NaGeCl3 (R3c, no. 161) by vdW-DF -> formation energy per atom -1.53 eV atom⁻¹
Zn2Hg2Se3Te (P3m1, no. 156), fixed Cd2Hg2Se3Te cell by DFT-PBEsol (remark: without LO-TO splitting) -> highest phonon wavenumber at q = 0 (without LO–TO splitting) 189 cm⁻¹
LaYAuZn (P4mm) by DFT (r2SCAN) -> in-plane ρ_0 × λ (⊥ c) 12.69 10⁻¹⁶ Ω m², c-axis resistivity–mean free path product 25.67 10⁻¹⁶ Ω m²
NiAs-type NbS, under uniaxial strain of +1% in the [1-100] direction by hybrid DFT (HSE06) (remark: without LO-TO splitting) -> highest phonon wavenumber at q = 0 (without LO–TO splitting) 394 cm⁻¹
Al3P2As (I-4m2, no. 119) by DFT (r2SCAN) -> atomic volume 21.2 Å³/atom
CdI2-type SiS2, under biaxial strain of +3% in the (0001) plane by DFT (LDA) (remark: without LO-TO splitting) -> highest phonon wavenumber at q = 0 (without LO–TO splitting) 539 cm⁻¹ [measured: unstrained SiS2 (bulk chain structure of edge-sharing tetrahedra, Ibam): highest zone-centre phonon 630 cm⁻¹ (Raman)]
B3PAsSb (P3m1, no. 156), under biaxial strain of -2.25% in the (0001) plane by PET-MAD-S 1.6 (machine-learned potential) -> strain energy 16.80 meV atom⁻¹, average in-plane stress (tensile positive) -8.686 GPa
LaTiCu2Ga (I-4m2, no. 119) by PET-MAD-S 1.6 (machine-learned potential) -> softest optical mode frequency at q = 0 (negative if unstable) 96.86 cm⁻¹
Al6As5Sb (C222, no. 21) by hybrid DFT (HSE06) -> computed smallest direct gap 1.841 eV
GaAl2Sb3 (P3m1), at 2 GPa by DFT (r2SCAN) -> dilatation ΔV/V -3.293 %
LaYAgZn (F-43m) by DFT (r2SCAN) -> atomic volume 25.4 Å³/atom
ZnCd3S2Te2 (Cm) by PET-MAD-S 1.6+D3(BJ) (machine-learned potential) (remark: without LO-TO splitting) -> highest phonon wavenumber at q = 0 (without LO–TO splitting) 304 cm⁻¹
Pb3Sn3S4Se2 (P3m1, no. 156), under uniaxial strain of +2% in the [0001] direction by DFT (r2SCAN) -> atomic volume 27.0 Å³/atom
Na2TlInBr4 (P2/m) by DFT (LDA) -> formation energy per atom -1.31 eV atom⁻¹
KNaTeCl6 (P312, no. 149) by DFT (LDA) (remark: doubtful) -> hole effective mass (harmonic mean over directions) 3.412 m0
Ti2HfVGe2 (P-4m2, no. 115) by PET-MAD-S 1.6 (machine-learned potential) -> softest optical mode frequency at q = 0 (negative if unstable) 108.3 cm⁻¹
HfSnO4 (Pmmm, no. 47) by DFT-PBEsol (remark: without LO-TO splitting) -> highest phonon wavenumber at q = 0 (without LO–TO splitting) 780 cm⁻¹
Mo2Si (I4/mcm, no. 140), under +1.8% shear between [100] and [001] by r²SCAN+rVV10 -> density of states within about 0.2 eV of the Fermi energy 0.722 states/eV per atom
Si5C3Ge2 (Imm2, no. 44) by SevenNet-l3i5 (machine-learned potential) -> arithmetic mean of the Voigt and Reuss shear moduli 55.16 GPa, aggregate Young's modulus Y (VRH) 140.8 GPa, Poisson's ratio (Voigt–Reuss–Hill average) 0.277, isotropic aggregate V_P 6.818 km/s, transverse elastic wave velocity in the polycrystal 3.789 km/s, θ_D from elastic constants 522.5 K
Hf4SnPbAs6 (I-42m) by DFT-PBEsol (remark: without LO-TO splitting) -> highest phonon wavenumber at q = 0 (without LO–TO splitting) 239 cm⁻¹
TaNbMoP3 (R3) by DFT-PBEsol -> formation energy per atom -0.95 eV atom⁻¹
EuCo2P2 (I4/mmm, no. 139) by DFT (r2SCAN) (remark: doubtful: it relaxed to a cell whose proportions differ from the given one's by over 8%) -> density of states within about 0.2 eV of the Fermi energy 0.664 states/eV per atom, spin polarization around the Fermi energy 39.73 %, max. atomic spin moment m_s 6.738 μ_B
Zr2PdNiZn2In2 (P-4m2, no. 115) by r²SCAN+rVV10 -> atomic volume 16.9 Å³/atom
RhCuAg4 (Pmmm) by SevenNet-0 (machine-learned potential) -> bulk modulus 97 GPa